Calculated properties

| Crystal | Space group | Case | Functional | Remark | Result | experimental value |
|---|---|---|---|---|---|---|
| GeSiCSn | R3m | - | DFT-PBEsol | - | average volume per atom 17.8 A^3/atom | - |
| tetragonal CuNb2MoCo8 | P-4m2 | - | rev-vdW-DF2 | - | net spin moment 0.48 μ_B/atom | - |
| Pb2HfNbO6 | P4/mmm | +0.75% biaxial strain in the (001) plane | optB88-vdW | - | density of states within about 0.2 eV of the Fermi energy 0.395 states/eV per atom; ⟨σ∥⟩ (tension positive) 2.453 GPa | - |
| monoclinic Sc2Sb2SeTe5 | Cm | - | DFT (LDA) | - | calculated lowest direct band-gap energy E_dir 0.551 eV | - |
| trigonal SnPb2CGe2 | P3m1 | - | DFT-PBEsol | - | average volume per atom 24.6 A^3/atom | - |
| cubic Si3C5 | P-43m | - | PET-OMat-S (machine-learned potential) | - | frequency of the lowest Γ-point optical mode (negative values denote imaginary frequencies) 376.5 1/cm | - |
| InGa2P3 | P3m1 | - | DFT (LDA) | - | ΘD (elastic) 382.1 K | - |
| 1T-titanium(IV) selenide | P-3m1 | -2.4% biaxial strain in the (0001) plane | r²SCAN+rVV10 | without LO-TO splitting | highest-frequency Γ mode without LO–TO splitting 322 1/cm | - |
| cubic LiRhO2 | Fd-3m | - | DFT-PBEsol | - | calculated lowest direct band-gap energy E_dir 1.258 eV | - |
| monoclinic V3MoSe6Te2 | Pm | - | rev-vdW-DF2 | - | average volume per atom 21.4 A^3/atom | - |
| monoclinic HfSSe | P2/m | +1.5% biaxial strain in the (100) plane | DFT-PBE | - | calculated bandgap energy 0.56 eV | - |
| hexagonal MgMn6Ga2Sn4 | P6/mmm | - | DFT-PBE | - | maximum local spin moment 2.530 μ_B | - |
| α-GeTe | R3m | - | DFT-PBEsol | - | polycrystalline shear modulus in the Voigt-Reuss-Hill approximation 37.68 GPa; Young's modulus (Voigt–Reuss–Hill average) 91.23 GPa; elastic modulus C11 112.5 GPa; elastic modulus C12 21.67 GPa; elastic modulus C13 34.51 GPa | shear modulus = 20 GPa (resonant ultrasound spectroscopy at room temperature), Young's modulus = 50.9 GPa (resonant ultrasound spectroscopy at room temperature) |
| orthorhombic SrInGe | Pnma | +3% uniaxial strain along [100] | DFT-PBE | - | average volume per atom 28.9 A^3/atom | - |
| cubic KLiVF6 | F-43m | - | DFT-PBEsol | - | ρ_calc 2.935 g/cm3; mean nearest-neighbour distance 1.976 angstrom; lattice parameter a 7.816 angstrom; mean distance d_avg of the 6 nearest atoms from the Li site 2.056 angstrom | - |
| B3As2Sb | P3m1 | -0.8% uniaxial strain along [0001] | MACE-MPA-0 (machine-learned potential) | - | average volume per atom 15.3 A^3/atom | - |
| rock-salt nickel monohydride | - | - | DFT-PBE | - | average vF 4.279 10⁵ m/s | - |
| trigonal BiSb2Se3 | P3m1 | - | r²SCAN+rVV10 | doubtful: so small a gap may close between the k-points | calculated bandgap energy 0.07 eV | - |
| trigonal PbSi5C6 | P31m | - | PBE+D3(BJ) | - | calculated bandgap energy 2.19 eV | - |
| cubic SrIr2 | Fd-3m | -1% biaxial strain in the (001) plane | PW91 | - | density of states within about 0.2 eV of the Fermi energy 1.090 states/eV per atom; strain energy per atom 2.065 meV/atom; ⟨σ∥⟩ (tension positive) -1.806 GPa | - |
| tetragonal LiAgCl2 | P4/mmm | - | PET-OMat-S (machine-learned potential) | - | ΔHf -1.05 eV per atom | - |
| monoclinic HfGeSi2O8 | C2 | - | DFT-PBEsol | - | effective mass of electrons 0.62 mₑ | - |
| orthorhombic PbSnSTe | Pmm2 | +1.5% biaxial strain in the (001) plane | DFT (r2SCAN) | - | strain energy per atom 3.407 meV/atom; ⟨σ∥⟩ (tension positive) 1.158 GPa | - |
| orthorhombic Ba3AlAs3 | Cmce | - | DFT-PBE | - | d_max from As to its first coordination shell 2.546 angstrom | - |